DFT results

## PdNa<sub>2</sub>C<sub>2</sub> [P-3m1, No. 164]
HSE06@PBE results
calculated E<sub>g</sub>^dir: 1.733 eV
experimental value: smallest direct gap 2.09 eV (powder, diffuse reflectance)